Computed values

Formula; Symmetry; Theory; Formation energy from the elements [eV atom⁻¹]; measured
Na2MnCl4; No. 55; DFT-r2SCAN; -1.89; -
Co2MnAl; Fm-3m; DFT-r2SCAN; -0.36; Co2MnAl (alloy, Pm-3m): formation enthalpy = -110.4 kJ/mol, or -0.2861 eV/atom (298 K, high-temperature direct synthesis calorimetry)
LaPd2Al2; No. 129; DFT-r2SCAN; -0.89; -
ScGeO; No. 129; DFT-r2SCAN; -2.22; -
kesterite-type Cu2ZnGeS4; -; HSE06+D3; -0.58; -
PbZrO4; No. 13; PBE0; -2.16; -
SrMg4Pd; No. 51; DFT-r2SCAN; -0.32; -
ZrCd; P4/nmm; DFT-r2SCAN; -0.14; -